Simulation summary

At the DFT (r2SCAN) level, a free-standing 2D crystal of PbI2 shows a computed VBM–CBM gap of 2.93 eV.
According to hybrid DFT (HSE06), ordered MnS0.5Te0.5 (Pm) (uniaxial [100] strain of +1.5%, laterally clamped) has a computed VBM–CBM gap of 1.27 eV.
At the HSE06@PBE level, zinc-blende GaAs (F-43m) (-1.5% uniaxial strain along [111]) shows a computed VBM–CBM gap of 0.81 eV. Measurements on unstrained GaAs (sphalerite, F-43m) find a band gap of 1.43 eV (at Γ).
According to HSE06@PBE, TlCaBr3 (Pm-3m) has a computed VBM–CBM gap of 4.31 eV.
At the HSEsol level, ordered SrZr0.5Ti0.5O3 (Amm2) (input structure: Amm2 (No. 38)) shows a computed VBM–CBM gap of 4.32 eV.
According to GLLB-SC, alpha-Ga2O3 (R-3c) (+1% biaxial strain in the (0001) plane) has a computed VBM–CBM gap of 4.67 eV. Experimentally, unstrained Ga2O3 (α, corundum, R-3c) has a band gap of 5.1 eV.
According to DFT (PBEsol), VWN (P4/nmm) has a computed VBM–CBM gap of 0.00 eV.
According to DFT (PBE), K2Be2AsSb (P-6m2) has a computed VBM–CBM gap of 0.55 eV.
According to hybrid DFT (HSE06), RuFeCS (Pmn21) has a computed VBM–CBM gap of 0.00 eV.
At the DFT (PBE) level, a free-standing 2D crystal of TiSnSe4 (biaxially strained in plane by +0.8%) shows a computed VBM–CBM gap of 0.00 eV.
According to HSE06@PBE, ordered Mg0.25Zn0.75O (Pm) has a computed VBM–CBM gap of 3.00 eV. Experimentally, Mg0.25Zn0.75O (alloy, wurtzite, P63mc) has a band gap of 3.8 eV (film, 300 K, optical absorption).
According to DFT (r2SCAN), TaWMoN3 (R3) ((0001)-plane biaxial strain: +0.75%) has a computed VBM–CBM gap of 0.00 eV.
According to DFT (PBE), ordered Sr0.5Ca0.5TiO3 (P4/mmm) (at the lattice parameters of SrCaHf2O6) has a computed VBM–CBM gap of 1.54 eV.
According to DFT (r2SCAN), IrAu3N (Pm-3m) has a computed VBM–CBM gap of 0.00 eV.
According to HSE03, ordered Ba0.5Ca0.5TiO3 (Pmm2) has a computed VBM–CBM gap of 3.14 eV.
At the DFT (PBE) level, TiWCP (P-6m2) (uniaxially strained by +1% along [0001]) shows a computed VBM–CBM gap of 0.00 eV.
At the DFT-LDA level, CuSe (P6_3mc) shows a computed VBM–CBM gap of 0.00 eV.
According to GW (G₀W₀@PBE), zinc-blende ZnTe (uniaxially strained by +3% along [110]) has a computed VBM–CBM gap of 1.59 eV. When unstrained ZnTe (F-43m) is measured, the band gap is 2.26 eV (298 K).
According to GLLB-SC, SnSi11 (Pmm2) has a computed VBM–CBM gap of 0.53 eV.
At the r2SCAN+rVV10 level, CaHf2O5 (Cmcm) ((001)-plane biaxial strain: +1.5%) shows a computed VBM–CBM gap of 5.12 eV.
According to DFT (PBEsol), Sr2ZrSnO6 (P4/mmm) has a computed VBM–CBM gap of 2.65 eV.
According to HSE06@PBE, BSb (F-43m) has a computed VBM–CBM gap of 1.20 eV.
According to DFT (PBEsol), hexagonal close-packed Ir ((0001)-plane biaxial strain: +2%) has a computed VBM–CBM gap of 0.00 eV. When unstrained Ir (phase not stated) is measured, the band gap is 0 eV (metallic, no gap).
At the DFT (PBEsol) level, a free-standing 2D crystal of BN shows a computed VBM–CBM gap of 4.65 eV.